Calculated properties

PBE0 predicts that KAgC2 (space group P4/mmm, #123) has a computed band gap of 4.1 eV. r2SCAN gives Sr4RuN4 (space group C2/c, #15) a volume of 19 Å³/atom. HSE06+D3 predicts that HfCl2I2 (space group P2/c, #13) has a volume of 37 Å³/atom. PBEsol gives CuAl2SbSe2 (space group I-4m2, #119) a shear modulus (Hill average) of 27.71 GPa, a Young's modulus (Hill average) of 72.69 GPa, an elastic constant C11 of 112.2 GPa, an elastic constant C12 of 30.66 GPa, an elastic constant C13 of 51.89 GPa and an elastic constant C33 of 86.22 GPa. SevenNet-l3i5 (machine-learned potential) predicts that Pb2CdSSe2 (space group Imm2, #44) has a lowest optical phonon at the zone centre (negative if imaginary) of -29.48 cm⁻¹. PBEsol gives Al3GaO6 (space group Pc) (+2% uniaxial strain along [010], other dimensions held) an energy relative to the unstrained cell of 4.571 meV/atom and a uniaxial stress, positive in tension of 8.244 GPa. r2SCAN predicts that cubic KTaO3 (uniaxial strain ε = -1% along [111]) has a volume of 13 Å³/atom. Experimentally, unstrained KTaO3 (Pm-3m) has a volume of 12.69 Å³/atom (298 K, diffraction). r²SCAN+D4 gives H2AlBr5 (space group P1) an energy of formation of -0.9 eV/atom. RPA@r²SCAN gives D022 MoNi3 (remark: doubtful: it includes the strain energy of another functional's geometry) an energy of formation of 0.0 eV/atom. r2SCAN gives Ca4PCl5 (space group C2/m, #12) (uniaxial strain ε = -2% along [100]) a static permittivity of 7. HSEsol gives Nb5Ag (space group Cmmm, #65) (uniaxial strain ε = +3% along [100]) a computed band gap of 0.0 eV. MS1 gives LaPdIn2Si (space group Imm2, #44) (remark: doubtful: it includes the strain energy of another functional's geometry) an energy of formation of -0.6 eV/atom.